DFT results

Cd2 Hg1 O3 [C2/m, #12], constrained to the Mg$_{2}$HgO$_{3}$ lattice by r2SCAN => mean distance to the closest neighbouring atom 2.209 angstrom, mean Cd-site bond distance (CN = 6) 2.223 angstrom
Ru5Mn3 [I4/mmm] by LDA (remark: not the ground state; doubtful: it includes the strain energy of another functional's geometry) => formation energy 0.1 eV atom⁻¹
F5 Fr2 Pt1 [P4/mmm, #123] by PBEsol => formation energy -2.1 eV atom⁻¹
Hg1 Pb1 Se6 Sn4 [P2/m, #10], +3% biaxial (010) strain at constant perpendicular cell length by v2-sregTM => density of states within about 0.4 eV of the Fermi energy 0.187 states/eV per atom
Pt2 Se5 Te3 Zr2 [P3m1, #156], under biaxial strain of -1.2% in the (0001) plane by TASK => density of states within about 0.4 eV of the Fermi energy 0.214 states/eV per atom
Bi1 Hf1 Mg2 O6 [R3, #146] by LDA => density of states within about 0.2 eV of the Fermi energy 0.480 states/eV per atom
body-centered cubic yttrium, at p = 2 GPa by HSE06 => C44 16.62 GPa, polycrystalline Poisson's ratio ν (Hill average) 0.416; vs measured: Y (hcp, P63/mmc) at ambient pressure: Poisson's ratio = 0.246
Cr3 Fe1 Nb2 [R$\bar{3}$m, #166] by optPBE-vdW (remark: doubtful: it includes the strain energy of another functional's geometry) => formation energy 0.0 eV atom⁻¹
MnLi2SiTe4 [I-42m], on the lattice of MgLi2SiTe4 by PET-OMat-S (machine-learned potential) => C44 13.80 GPa, polycrystalline Poisson's ratio ν (Hill average) 0.288, v$_{L}$ (polycrystal) 3.169 km/s, transverse acoustic velocity v$_{T}$ in polycrystalline form 1.730 km/s, Θ$_{D}$ (elastic) 183.2 K
Ni4 W1 [I4/m, #87] by r2SCAN => bulk modulus 262 GPa
scheelite-type BaMoO4 [I41/a] by optPBE-vdW => theoretical lowest direct band-gap energy E$_{dir}$ 3.950 eV; vs measured: optical gap = 4.5 eV (scheelite, powder, ball-milled 5 h at 500 rpm, crystallite size 24 nm, UV-Vis absorption)
Au2 In1 Sb1 [P$\bar{1}$, #2] by PBEsol => volume per atom 21 Å³/atom
Cu3 La2 Sn4 Zn1 [P$\bar{4}$m2, #115], under biaxial strain of -0.75% in the (001) plane by r2SCAN => density of states within about 0.2 eV of the Fermi energy 0.322 states/eV per atom, strain-induced change in total energy 1.091 meV atom⁻¹, ⟨σ$_{∥}$⟩ (tension positive) -0.843 GPa
Cl5 Mo1 O1 Rb2 [I4mm, #107], under biaxial strain of -1% in the (110) plane by OFR2 (remark: doubtful) => direction-averaged hole mass m$_{h}$ (harmonic mean) 2.406 m_e
Al1 Mo4 W1 [C2/m, #12], under biaxial strain of +1% in the (001) plane by EAM (force field) => strain-induced change in total energy 3.731 meV atom⁻¹, ⟨σ$_{∥}$⟩ (tension positive) 3.710 GPa
InGaS3 [P61], -1.5% uniaxial strain along [0001] by HSE06 => theoretical lowest direct band-gap energy E$_{dir}$ 3.304 eV, strain-induced change in total energy 1.090 meV atom⁻¹, tension-positive uniaxial stress -0.780 GPa; vs measured: unstrained InGaS3 (P61): band gap = 2.73 eV (imaging spectroscopic ellipsometry)
Co1 Ge1 Ti1 [P6$_{3}$/mmc, #194] by HSE06 => formation energy -0.4 eV atom⁻¹
Ta2WVS8 [P3m1] by rev-vdW-DF2 => formation energy -1.1 eV atom⁻¹
Ba2LaNbO6 [C2/m], +3% shear strain between [010] and [100] by PBEsol (remark: doubtful) => direction-averaged hole mass m$_{h}$ (harmonic mean) 2.016 m_e
BaFe2Si [P63/mmc] by PBEsol (remark: doubtful) => mean distance to the closest neighbouring atom 2.486 angstrom, c-axis lattice parameter 11.27 angstrom
TaPd6Al [P4/mmm], +2% uniaxial strain along [001] by PBEsol => volume per atom 15 Å³/atom
Mo1 Se8 V2 [Cmm2, #35] by r2SCAN => density 4.014 g/cm3, mean distance to the closest neighbouring atom 2.277 angstrom, a 4.614 angstrom, b-axis length 23.59 angstrom, c-axis lattice parameter 6.306 angstrom, Se-site bond distance averaged over the first neighbor shell 2.409 angstrom
CH$_{4}$P$_{2}$O [P$\bar{4}$2$_{1}$m, #113], at p = 3 GPa by HISS => theoretical VBM–CBM gap 2.5 eV
C14H4Se12 [P21] by PET-OMat-S+D3(BJ) (machine-learned potential) => formation energy 0.5 eV atom⁻¹